r2SCAN gives In3Ga2Sb5 (R3m) an average volume per atom of 32.7 Å^3/atom.
HSE06 predicts that Pd7Ag (#225) (remark: doubtful) has a mean density of states in a window of roughly ±0.2 eV centred on E_F of 1.335 states/eV per atom.
PBEsol gives HfZrTa2Ge2 (#107) a formation enthalpy of -0.67 eV per atom.
r2SCAN predicts that Mg2Zn3CdSe6 (#1) has a directional harmonic mean hole mass ⟨1/m_h*⟩⁻¹ of 0.468 m0, an isotropic shear modulus μ (Hill approximation) of 21.51 GPa, an E_Hill of 57.29 GPa, a max. Γ phonon freq. (computed cell) of 289.6 1/cm, an alloy formation enthalpy from the Cmc21 parent compounds MgZn2Se3 and MgCd2Se3 of 3.767 meV atom⁻¹ and an isotropic Poisson ratio (VRH) of 0.332.
r2SCAN gives KLiGeF6 (#149) a lowest zone-center optical phonon frequency (negative if imaginary) of 91.27 1/cm, a direction-averaged optical dielectric constant of 1.854, a static refractive index n(0) averaged over directions of 1.362 and a Δn (n_e − n_o) of -0.013.
PBEsol gives Cs2BaZn2Se3S (#8) an average electron effective mass of 0.26 m0.
r2SCAN predicts that MoVB4 (#191) has a mean density of states in a window of roughly ±0.2 eV centred on E_F of 0.381 states/eV per atom, an orientationally averaged unscreened plasma frequency of 6.815 eV, a ħω_p,ab of 6.510 eV, a free-carrier plasma energy in the c direction of 7.388 eV, a direction-averaged ρλ of 6.814 10⁻¹⁶ Ω m² and a product of resistivity and electron mean free path in the ab plane of 7.399 10⁻¹⁶ Ω m².
r2SCAN gives zirconium germanate (ZrGeO4) (#65) (under biaxial strain of -0.75% in the (001) plane) a calculated minimum direct energy gap of 1.975 eV.
PBEsol predicts that Te2SeSO8 (#8) has an average electron effective mass of 0.51 m0.
HSE06 predicts that CaInP (#156) has a calculated minimum direct energy gap of 1.517 eV.
r2SCAN gives CsTaOCl4 (C2) (remark: doubtful) a directional harmonic mean hole mass ⟨1/m_h*⟩⁻¹ of 2.069 m0.
LDA (VWN) gives ZrTiCo2Si2 (Imma) a mean density of states in a window of roughly ±0.4 eV centred on E_F of 0.765 states/eV per atom.
PBEsol gives RbIn2TlSe4 (#187) ((10-10)-plane biaxial strain: +2%, cell clamped out of plane) a strain energy per atom of 6.173 meV atom⁻¹ and a ⟨σ_∥⟩ (tension positive) of 1.732 GPa.
PBEsol predicts that Mo2RuNi (Pmmm) (remark: without LO-TO splitting) has a top zone-centre optical mode of 245 1/cm.
PET-OMat-S+D3(BJ) (machine-learned potential) predicts that PbSb2O6-type calcium metaantimonate (#162) has an average κ_L at 300 K of 11.46 W/m-K, a 300 K lattice thermal conductivity (LTC) transverse to the c axis of 14.35 W/m-K, a lattice thermal conductivity κ_L along c at 300 K of 5.679 W/m-K and a directionally averaged lattice thermal conductivity at 300 K without isotope scattering of 11.58 W/m-K.
r2SCAN gives LaMnSi2 (#63) a total magnetic moment per atom of 0.89 μB per atom. Measurements on LaMnSi2 (Cmcm) find a net moment of 0.45 μB/atom (extrapolated to infinite field, at 4.2 K, by magnetic measurements, on a polycrystal).
HSE06 predicts that chalcopyrite silver aluminium sulfide (+2% uniaxial strain parallel to [001]) has a calculated minimum direct energy gap of 3.158 eV. Experimentally, unstrained AgAlS2 (I-42d) has a band gap of 3.13 eV (single crystal, room-temperature gap).
r²SCAN+rVV10 predicts that Ti2AlN (R-3m) has a calculated E_g of 0.00 eV. As measured, Ti2AlN (MAX phase, P63/mmc) has a band gap of 0 eV (a metal, no gap).
HSE06 predicts that GeSiCSn (R3m) has a mean density of states in a window of roughly ±0.2 eV centred on E_F of 0.012 states/eV per atom.
r2SCAN predicts that 15R-zinc sulphide (#160) (-4.5% uniaxial strain parallel to [1-100]) has a lowest zone-center optical phonon frequency (negative if imaginary) of 47.19 1/cm, a direction-averaged optical dielectric constant of 5.430 and a static refractive index n(0) averaged over directions of 2.330. Experiment gives unstrained ZnS (phase not stated) an electronic permittivity of 5.2 and a refractive index of 2.4 (at 532 nm).
HISS predicts that BaSrHf2O6 (Imm2) has an average electron effective mass of 0.55 m0.
HSE06 predicts that LuCuSn (#194) has an average volume per atom of 21.0 Å^3/atom.
PBEsol on HSE06 bands+SOC predicts that SrSiO3 (Pm-3m) has a directionally averaged electron mobility at 300 K of 355.4 cm²/(V s), a μ_n (∥ stress, 300 K) of 355.4 cm²/(V s) and a mean transverse electron mobility (⊥ to the loading axis, 300 K) of 355.4 cm²/(V s).
r2SCAN gives ZrTiSi (#139) (under biaxial strain of -1.2% in the (001) plane) a mean density of states in a window of roughly ±0.2 eV centred on E_F of 0.861 states/eV per atom, a strain energy per atom of 4.482 meV atom⁻¹ and a ⟨σ_∥⟩ (tension positive) of -3.486 GPa.